First-principles data

Task: estimate the optB88-vdW result for Mn5Fe3 intermetallic (R32) (remark: doubtful: it includes the strain energy of another functional's geometry).
Answer: enthalpy of mixing ΔH_mix with respect to pure Pm-3n manganese and Pm-3n iron 254.7 meV per atom

Task: estimate the DFT-PBEsol result for magnesium carbide (Mg2C3) (C2/m) (+2.4% uniaxial strain along [001]) (remark: without LO-TO splitting).
Answer: maximum zone-center phonon frequency (no LO-TO splitting) 1718 cm⁻¹

Q: What does DFT (LDA) give for Hf4O (Pm-3m)?
A: The calculated band-gap energy is 0.0 eV.

Q: What does DFT-r2SCAN give for Hf2NbPt intermetallic (Fm-3m)?
A: The density of states within about 0.2 eV of the Fermi energy is 1.092 states/eV per atom, the ⟨v_F⟩ is 2.891 10⁵ m/s, the direction-averaged ω_p is 4.644 eV and the ρ × λ (directional average) is 9.303 10⁻¹⁶ Ω m².

Q: What does DFT-PBEsol give for TaV3Nb2Ru2 intermetallic (Fmmm)?
A: The polycrystalline P-wave velocity is 5.950 km/s, the aggregate shear-wave velocity V_S is 3.079 km/s and the Debye temperature derived from elastic moduli is 419.1 K.

Task: estimate the HISS result for CrB-type ScSi (Cmcm).
Answer: average volume per atom 18 Å^3/atom

Task: estimate the DD-RSH-CAM result for magnesium mercury tin phosphide (MgHgSn2P4) (I-4).
Answer: calculated direct gap E_g,dir 1.265 eV

Q: What does PET-OMat-S (machine-learned potential) give for Mg4BeCdTe6 (Cm)?
A: The bulk elastic modulus is 37 GPa.

Q: What does DFT-r2SCAN give for Ir3In intermetallic (Pm-3m)?
A: The average volume per atom is 15 Å^3/atom.

Task: estimate the PET-OMat-S (machine-learned potential) result for Mg2PbSe4 (I-42m) (remark: without LO-TO splitting).
Answer: maximum zone-center phonon frequency (no LO-TO splitting) 267 cm⁻¹

Q: What does PET-OMat-S (machine-learned potential) give for RuPd3 intermetallic (Pm-3m)?
A: The bulk elastic modulus is 179 GPa.

Q: What does DFT-r2SCAN give for SrLaPd2 (P4/mmm)?
A: The ρ_0 × λ (∥ c) is 17.15 10⁻¹⁶ Ω m².

Task: estimate the DFT-PBEsol result for PtGeS (P2_13).
Answer: bulk elastic modulus 154 GPa

In the lab, GaMo3 (Pm-3n) shows a formation enthalpy of -66.4 kJ/mol, or -0.172 eV/atom (powder, high-temperature direct synthesis calorimetry).
Q: What does PET-OMAD-S (machine-learned potential) give for A15 GaMo3 (Pm-3n)?
A: The formation energy is -0.2 eV/atom.

Task: estimate the MACE-MPA-0 (machine-learned potential) result for silver indium bismuth sulfide (AgIn2BiS2) (I-4m2).
Answer: average volume per atom 30 Å^3/atom

Q: What does PET-OMat-S (machine-learned potential) give for GaB3As2BiSb (Cm)?
A: The minimum optical phonon frequency ω_min at the Γ point (imaginary modes negative) is 55.85 cm⁻¹.

Task: estimate the PET-MAD-S 1.6 (machine-learned potential) result for ZrMo2CN2 (I4mm).
Answer: average volume per atom 11 Å^3/atom

Task: estimate the PET-MAD-S 1.6 (machine-learned potential) result for Nb2Pt intermetallic (I4/mcm) (-0.8% biaxial strain in the (001) plane).
Answer: average volume per atom 18 Å^3/atom

Q: What does DFT-r2SCAN give for anti-CdI2-type Ti2O (remark: without LO-TO splitting)?
A: The maximum zone-center phonon frequency (no LO-TO splitting) is 496 cm⁻¹.

Task: estimate the DFT-PBEsol result for chromium hafnium arsenide (CrHfAs2) (P-3m1).
Answer: formation energy -0.6 eV/atom

Task: estimate the WC result for cesium rubidium telluride (CsRbTe2) (Pmc2_1) (remark: doubtful: it includes the strain energy of another functional's geometry).
Answer: mixing enthalpy with respect to Pbam CsTe and Pbam RbTe 5.678 meV per atom

Task: estimate the DD-r2SCANH result for TlTeS (P1) (+0.75% biaxial strain in the (001) plane).
Answer: calculated direct gap E_g,dir 1.636 eV

Q: What does DFT-PBEsol give for magnesium mercury zinc telluride (MgHg2ZnTe4) (I-42m)?
A: The bulk elastic modulus is 42 GPa.

Task: estimate the TM result for SnCs2Cl4IBr (I4mm).
Answer: average volume per atom 33 Å^3/atom

Q: What does DFT-PBEsol give for Sr2HfS4 (I4/mmm) (remark: without LO-TO splitting)?
A: The maximum zone-center phonon frequency (no LO-TO splitting) is 401 cm⁻¹.

Task: estimate the DFT-r2SCAN result for Ba3FeBi2O9 (P-3m1) (at 6 GPa).
Answer: (V − V_0)/V_0 -4.007 %

Q: What does DFT-r2SCAN give for CaAuZn3 (I4mm)?
A: The minimum optical phonon frequency ω_min at the Γ point (imaginary modes negative) is 68.06 cm⁻¹.

In the lab, unstrained Co0.75Mn0.25 (alloy, Fm-3m) shows a saturation moment per atom of 0.5 μB (magnetisation).
Q: What does DFT-PBEsol give for MnCo3 intermetallic (R-3m) (on the lattice of RuCo3) (remark: doubtful)?
A: The magnetization M is 0.8 μB per atom.

In experiments on Nb3Rh (Pm-3n), the band gap is 0 eV (A15, a metal, no gap).
Task: estimate the HSE12 result for Nb3Rh intermetallic (Pm-3n).
Answer: calculated band-gap energy 0.0 eV

Task: estimate the DFT-HSE06 result for Sr2NbO4 (I4/mmm).
Answer: density of states within about 0.2 eV of the Fermi energy 0.285 states/eV per atom, G_VRH 60.65 GPa, modulus of elasticity (Hill average) 158.4 GPa, C11 254.5 GPa, C12 46.57 GPa and C13 96.22 GPa

Q: What does DFT-r2SCAN give for Tl2HSI (P4mm)?
A: The average volume per atom is 30 Å^3/atom.

Q: What does DFT-HSE06 give for Zr3FeRh2 intermetallic (P4/mmm) (remark: doubtful; without LO-TO splitting)?
A: The maximum zone-center phonon frequency (no LO-TO splitting) is 224 cm⁻¹.